Computed values

Ga₂CuV (P4/mmm, No. 123) by PET-OMAD-S (machine-learned potential) → elastic constant C44 79.75 GPa, ν_VRH 0.271, isotropic aggregate V_P 5.410 km/s, isotropic aggregate V_S 3.032 km/s, elastic Debye temperature θ_D 425.2 K
NbZr₃O₈ (P4̄3m, No. 215) by SCAN → density of states N(E) averaged over approximately E_F ± 0.4 eV 0.447 states/eV per atom
PtRh₂Co (I4̄m2, No. 119), in the RuRh₂Pt lattice by HSE06 → density of states N(E) averaged over approximately E_F ± 0.2 eV 0.599 states/eV per atom, near-E_F spin polarization 29.62 %, largest on-site spin moment 2.486 μB
AlAgSe₂ (P4₂/m, No. 84) by PBEsol → volume 28 Å³ per atom [measured: AlAgSe2 (I-42d): volume = 23.83 Å³/atom (diffraction)]
Cd₅SSe₃Te (R3m, No. 160) by Stillinger-Weber (force field) → lowest q = 0 optical phonon frequency ν_opt (minus sign if imaginary) 38.09 1/cm
AgAlSiS4 (I-4), +1% biaxial strain in the (001) plane by r2SCAN → calculated band gap 3.3 eV
KCP (Cc, No. 9) by HSE06+BSE → E_b^exc of the direct-exciton ground state 2.041 eV, excitation energy of the lowest-lying bright excitonic state 3.279 eV
AlSc₂N₃ (Cmcm, No. 63) by HISS+SOC → calculated band gap 2.1 eV